Crystal  Space group  System  Functional  Remark  EA [eV]  experimental value
BaAg₂SnSe₄  I222  (010) slab, 11.6 Å thick film  DFT-PBEsol  -  4.3  -
wurtzite ZnS  P6₃mc  (11-20) slab, 7.7 Å thick film  DFT-PBE  -  3.6  ZnS (cubic, F-43m): electron affinity 3.9 eV (298 K)
SiO₂  -  (001)-oriented film, about 9 Å thick, with selenium in place of the outermost oxygen  DFT-PBE  -  4.0  -
HfSSe  P3m1  2D slab, 1-layer  PBE+D3(BJ)  -  5.0  -
Al2AsBi  R3m  (11-20) surface, 8.4 Å film  DFT (LDA)  -  4.3  -
InGaAlAs₃  -  (11-20)-oriented film, ~8 Å thick, indexed on the ordered crystal's axes  PBE+D3  -  4.0  -
AlGaCl₆  C2  2D slab, 1-layer  DFT-r2SCAN  -  3.9  -
InGaSe₂  R3m  2D slab, layer count 3  PBEsol+D3(BJ)  doubtful  4.9  -
SnSi₃  Pmn2₁  (100) slab, 10.1-Å-thick slab passivated with hydrogen  BLYP  -  3.3  -
rock-salt RbCl  -  (001) slab, 10.0 Å thick film  DFT-r2SCAN  -  0.8  RbCl (Fm-3m): electron affinity 0.5 eV (film, photoelectric yield with synchrotron radiation)
InBP₂  R3m  (11-20) slab, 7.2 Å thick film  r2SCAN+rVV10  -  4.4  -
CrFeBr6  R3  sheet, 1 layer  rev-vdW-DF2  not the ground state  6.4  -
Bi₄Sb₂S₉  -  2D slab  DFT-PBEsol  -  5.3  -
B1 AlN  -  (110) slab, 21.5 Å thick film  DFT-HSE06  -  3.0  AlN (P63mc): electron affinity 1.9 eV
AlSb  -  (110)-oriented film, film thickness ~13 Å  r2SCAN+rVV10  -  4.3  -
CaAgAs  P6₃/mmc  (11-20) slab, 8.8 Å thick film  DFT-r2SCAN  -  3.5  -
YTeF  P4/nmm  (100) slab, 12.2 Å thick film  DFT-PBEsol  -  3.7  -
AlBAs₂  R3m  (11-20) slab, 9.2 Å thick film  DFT-PBEsol  -  4.6  -
B2NP  -  (11-20) film, about 7 Å thick (on the ordered crystal's own axes), with Sb for the outermost P  PBEsol+D3  -  4.0  -
CsRbFCl  P4mm  (110) slab, 9.5 Å thick film  DFT (LDA)  -  1.3  -
CuPt-ordered Ga2AsSb  R3m  (11-20) surface, 4.2 Å film  DFT (LDA)  -  3.9  -
InGaPSb  R3m  (11-20) surface, 6.4 Å film  DFT-PBE  -  4.6  -
PbSiGe₂  R3m  (11-20) slab, 4.2 Å thick film  PBE+D3(BJ)  -  4.2  -
HgPSe₃  C2/c  2D slab, 1-layer  r2SCAN+rVV10  -  4.2  -
Y₂HfGeO₇  Cm  (010) slab, 9.3 Å thick film  DFT-PBEsol  -  2.1  -
Na₃Ag₂Cl₅  C2/m  (100) slab, 17.2 Å thick film  DFT-PBE  -  4.3  -
Mg₆S₃Te₂Se  P31m  (10-10) slab, 19.2 Å thick film  DFT (LDA)  -  4.1  -
LaYO₃  P-3m1  (11-20) slab, 7.5 Å thick film  DFT-PBE  -  0.6  -
ZrNBr  -  phosphorus replacing nitrogen in a sheet, 1 of 8 replaced  DFT-PBE  doubtful  4.7  -
Sc₂O₃  C2/m  (100) slab, 11.3 Å thick film  MS2  -  2.4  -
HfO₂  -  (001)-oriented film, about 10 Å thick, with selenium in place of the outermost oxygen  DFT (LDA)  -  4.6  -
P  -  substitutional antimony dopant in a sheet, +0.8% in-plane biaxial strain, 12.5% Sb doping  DFT-PBE  doubtful  3.8  -